PBEsol predicts that In3GaN4 in P-43m, cubic has a polycrystalline shear modulus in the Voigt-Reuss-Hill approximation of 62.10 GPa, an isotropic Young's modulus in the Voigt–Reuss–Hill (VRH) scheme of 163.1 GPa, a frequency of the highest optical mode at Γ in the computed cell of 596.0 1/cm, an energy of mixing ΔE_mix (reference states: GaN and InN, both in space group F-43m) of 30.02 meV atom⁻¹, a Hill-averaged Poisson ratio of 0.313 and a Vickers hardness HV from an empirical formula of 9.377 GPa.

PBEsol predicts that Mn3Ga in Fm-3m, cubic has a DOS within ~0.2 eV of EF of 1.111 states/eV per atom, a Fermi velocity averaged over the Fermi surface of 1.515 10⁵ m/s and a maximum site-projected spin moment of 2.593 μB. As measured, Mn3Ga (I4/mmm) has an ordered moment of 2 μB (powder, for Mn, neutron diffraction).